Simulation summary

| Crystal | Space group | System | Theory | Result | experiment |
|---|---|---|---|---|---|
| MgTi5 | P-6m2, hexagonal | at 15 GPa | DFT-r2SCAN | volume change -11.61 % | - |
| platinum monogermanide | P4/nmm, tetragonal | - | DFT-PBEsol | volume 15.7 A^3/atom | PtGe (Pnma): volume = 16.14 Å³/atom (diffraction) |
| MgSc3O | Pm-3m, cubic | +4.5% shear strain between [110] and [001] | optB88-vdW | density of states within about 0.2 eV of the Fermi energy 0.567 states/eV per atom; total energy per atom referenced to zero strain 8.222 meV/atom; τ 3.165 GPa | - |
| K2GaScO4 | P2/m, monoclinic | - | DFT-r2SCAN | static εr 14.7 | - |
| TiN | P-6m2 | - | DFT-r2SCAN | lowest optical phonon frequency at Γ (imaginary shown as negative) 477.3 cm-1 | - |
| InAu2Sb | R-3m | +0.8% uniaxial strain along [1-100] | DFT-HSE06 | calculated E_gap 0.00 eV | - |
| MgZn3Se4 | Pm, monoclinic | - | MACE-MPA-0 (machine-learned potential) | G_VRH 21.71 GPa; Hill Young's modulus EH 57.26 GPa; Poisson's ratio (Voigt–Reuss–Hill average) 0.319; longitudinal sound speed in the polycrystalline material 4.252 km/s; vt (polycrystal) 2.192 km/s; Debye temperature from elastic constants 251.1 K | - |
| YScC | P2/m | +2.4% uniaxial strain along [010] | DFT-r2SCAN | density of states within about 0.2 eV of the Fermi energy 0.774 states/eV per atom; total energy per atom referenced to zero strain 5.301 meV/atom; stress along the uniaxial loading direction (positive for tension) 3.434 GPa | - |